* rhombohedral As₂O₃ (R3m, No. 160): rev-vdW-DF2 (remark: doubtful: it relaxed to a cell whose proportions differ from the given one's by over 8%; without LO-TO splitting) highest zone-center phonon frequency 739 cm⁻¹ [expt.: As2O3 (P21/c): highest zone-centre phonon = 814 cm⁻¹ (Raman)]
* tetragonal HfCuNi (I4mm, No. 107): r2SCAN resistivity at 300 K 17.1 μΩ cm
* trigonal CsLiZrF₆ (P312, No. 149): SevenNet-0 (machine-learned potential) (remark: without LO-TO splitting) highest zone-center phonon frequency 549 cm⁻¹
* AgSnGaF6 (P3), +1.5% biaxial strain in the (0001) plane: PBEsol (remark: without LO-TO splitting) highest zone-center phonon frequency 494 cm⁻¹
* trigonal BaCaAu₂Sb₂ (P3̄m1, No. 164): r2SCAN (remark: without LO-TO splitting) highest zone-center phonon frequency 183 cm⁻¹
* Ba3InO5 (I4/mcm): MACE-MPA-0 (machine-learned potential) elastic constant C44 26.52 GPa, highest zone-centre vibration of the computed cell 549.3 cm⁻¹, Poisson's ratio (Hill average) 0.309, longitudinal speed of sound in a polycrystal 3.971 km/s, transverse speed of sound in a polycrystal 2.086 km/s, elastic Debye temperature 259.2 K
* hexagonal PbCdSSe (P6₃mc, No. 186), pressure: 1 GPa: SCAN+rVV10 volume 27.6 Å³ per atom
* tetragonal Sc₃ZnGa₂ (P4/mmm, No. 123): HSE06 (remark: doubtful: it includes the strain energy of another functional's geometry) formation energy -0.58 eV per atom
* Ta4W4CuRu (Cmmm): SOGGA11 density of states within about 0.4 eV of the Fermi level 0.679 states/eV per atom, energy of mixing from Ta2W2Ru and Ta2W2Cu in the I4/mmm structure 8.090 meV/atom
* alpha-SnO, uniaxial [110] strain of -2%: HSE06+D3(BJ) density of states within about 0.2 eV of the Fermi level 0.041 states/eV per atom, energy relative to the unstrained cell 4.252 meV/atom, uniaxial stress, positive in tension -4.211 GPa
* trigonal Zr₂Se (P3̄m1, No. 164), at the lattice parameters of Zr₂S: r2SCAN (remark: without LO-TO splitting) highest zone-center phonon frequency 275 cm⁻¹
* cubic AgPF₆ (Fm3̄m, No. 225): TPSSh theoretical smallest direct gap 4.467 eV